DFT results

CuAu-ordered GaP<sub>0.5</sub>As<sub>0.5</sub>, -3% biaxial strain in (001), no Poisson relaxation
functional: GFN1-xTB (tight binding)
minimum optical phonon frequency ω<sub>min</sub> at the Γ point (imaginary modes negative): 65.63 cm-1

ordered W<sub>0.5</sub>Mo<sub>0.5</sub>S<sub>2</sub>, 2D form, strained +2.25% along both in-plane axes
functional: PET-OMat-S (machine-learned potential)
minimum optical phonon frequency ω<sub>min</sub> at the Γ point (imaginary modes negative): 137.8 cm-1

CdZn2S3 [P3m1]
functional: DFT (PBEsol)
bulk modulus K: 71 GPa

ordered MoSe<sub>1.5</sub>Te<sub>0.5</sub> [Imm2], (010) in-plane biaxial strain of -3%
functional: rev-vdW-DF2
mean atomic volume: 20.8 Å^3/atom

ordered Ge<sub>0.5</sub>Si<sub>0.5</sub>O<sub>2</sub> [Cmmm]
functional: DFT-LDA
mean atomic volume: 8.4 Å^3/atom

HfB2 [P6/mmm], on the lattice of NbB2
functional: DFT (r2SCAN)
average nearest-neighbour interatomic distance: 2.008 Å
avg. NN distance at the Hf site (12 neighbors): 2.443 Å

Pb<sub>3</sub>Mg<sub>3</sub>S<sub>4</sub>Se<sub>2</sub> [Cm]
functional: SevenNet-l3i5 (machine-learned potential)
mean atomic volume: 23.7 Å^3/atom

hexagonal-diamond germanium, under uniaxial strain of -1% in the [11-20] direction
functional: GFN1-xTB (tight binding)
minimum optical phonon frequency ω<sub>min</sub> at the Γ point (imaginary modes negative): 48.41 cm-1

PbFCl-type BaFI
functional: DFT (PBEsol)
static k value: 9.8
lab value: static permittivity 8.8

CdCa<sub>3</sub>O<sub>4</sub> [Cmmm], under uniaxial strain of -0.5% in the [100] direction
functional: PET-OMAD-S (machine-learned potential)
mean atomic volume: 13.3 Å^3/atom

VTa<sub>4</sub>N<sub>5</sub> [P-6m2]
functional: DFT (r2SCAN)
mean atomic volume: 10.4 Å^3/atom

Cu<sub>3</sub>NbTi [I4mm], (001) in-plane biaxial strain of +1.5%
functional: DFT (PBEsol)
density of electronic states g(E) within roughly 0.2 eV on either side of the Fermi level: 0.580 states/eV per atom
spin polarization near the Fermi level: 4.38 %
max. atomic spin moment m<sub>s</sub>: 0.156 μ_B
strain energy E<sub>s</sub>: 2.614 meV/atom
half-trace of the in-plane stress tensor (compression negative): 2.231 GPa